DD-r²SCANH run on SO3 [No. 14], +6.75% shear deformation between [001] and [010] finished: onset of strong absorption (10 per μm) = 10.98 eV, reflectance at 589 nm = 4.606 %, refractive index at 589 nm = 1.547, extinction coefficient at 589 nm = 0.000, refractive index at 193 nm = 1.627, extinction coefficient at 193 nm = 0.000
PET-OMat-S (machine-learned potential) run on Sn2PtLaSi [No. 107] finished: bulk modulus = 85 GPa
PBE0 run on PbMg2Se2Te [No. 36] finished: calculated smallest direct gap = 3.234 eV
vdW-DF-C09 run on NiPtCoFe [No. 10], +1% (100) biaxial strain finished: density of states within about 0.2 eV of the Fermi level = 0.873 states/eV per atom, mean Fermi velocity = 3.282 10⁵ m/s, spin polarisation near the Fermi level = -55.54 %, largest spin moment on one atom = 2.837 μB
WC run on isoferroplatinum (Pt3Fe), [111] axis strained uniaxially by +1.6% (remark: not the ground state) finished: density of states within about 0.2 eV of the Fermi level = 1.154 states/eV per atom, mean Fermi velocity = 3.026 10⁵ m/s, spin polarisation near the Fermi level = -40.10 %, largest spin moment on one atom = 3.188 μB [experiment: unstrained Pt3Fe (Pm-3m): ordered moment = 3.3 μB (for Fe)]
r²SCAN-L run on C4H2N2Te4 [P21/c], at 4.5 GPa finished: density of states within about 0.4 eV of the Fermi level = 0.317 states/eV per atom
AM05 run on Cu2KRb3Sb2 [No. 6] (remark: doubtful: it includes the strain energy of another functional's geometry) finished: formation energy = -0.23 eV per atom
LDA run on Al7GaP2As6 [No. 6], +1% (100) biaxial strain finished: hole mass (harmonic mean over directions) = 0.245 m_e
rVV10 run on C8H6O4S2W [P-1], at 2 GPa finished: calculated smallest direct gap = 1.483 eV
OFR2 run on zinc-blende CdSe [F-43m], +2.25% uniaxial strain along [111] finished: mean electron effective mass = 0.07 electron masses [experiment: CdSe (F-43m): electron mass = 0.119 m_e (film, doped, 10.5 nm, 4.2 K, cyclotron resonance)]
r2SCAN run on RuCo3Si8 [Cmmm], at 8 GPa finished: lattice constant a = 7.480 Å, lattice constant b = 10.85 Å, lattice constant c = 3.727 Å, density = 5.516 g/cm³, mean distance to the nearest neighbour = 2.276 Å, shortest distance from Ru to its first shell of neighbours = 2.384 Å
LDA run on Ag2Te3 [No. 166] finished: formation energy = 0.00 eV per atom
r²SCAN+rVV10 run on W3SSe5 [No. 8] finished: calculated band gap = 0.00 eV
SevenNet-l3i5 (machine-learned potential) run on CuSnSb2 [I-42d], +0.75% biaxial strain in the (001) plane finished: volume = 30.0 Å³ per atom
AM05 run on Sn2Au2CuAg [No. 71], [100] axis strained uniaxially by -2% (remark: doubtful: it relaxed to a cell whose proportions differ from the given one's by over 8%) finished: volume = 18.9 Å³ per atom
PBEsol run on BaCoSe2O8 [R-3], spins up-up-down finished: net magnetic moment = 0.08 μB per atom
PET-OMAD-S (machine-learned potential) run on NaLiZnTe2 [P3m1] finished: volume = 25.7 Å³ per atom
HISS run on TiAu4 [I4/m], +1% uniaxial strain along [100] finished: density of states within about 0.2 eV of the Fermi level = 0.284 states/eV per atom, energy relative to the unstrained cell = 0.349 meV/atom, uniaxial stress, positive in tension = 0.746 GPa
TASK run on BAlPSb [P-4m2] finished: density of states within about 0.4 eV of the Fermi level = 0.091 states/eV per atom
r2SCAN run on Pt3CoNb4Si4 [No. 6] finished: mean distance from the Si site to its 9 nearest neighbours = 2.575 Å
rev-vdW-DF2 run on TiMo3S6Te2 [P3m1], -0.8% biaxial strain in the (0001) plane finished: density of states within about 0.4 eV of the Fermi level = 0.250 states/eV per atom, energy relative to the unstrained cell = 1.875 meV/atom, mean in-plane stress, positive in tension = -1.799 GPa
BEEF-vdW run on GaAl2Zn3Au3Zr3 [No. 2] (remark: doubtful: it includes the strain energy of another functional's geometry) finished: formation energy = -0.41 eV per atom
r²SCAN+D3(BJ) run on ordered GeS1.25Te0.75 [No. 156] finished: volume = 22.4 Å³ per atom
DD-r²SCANH run on HgB2C8N8 [P-3m1] finished: calculated smallest direct gap = 8.803 eV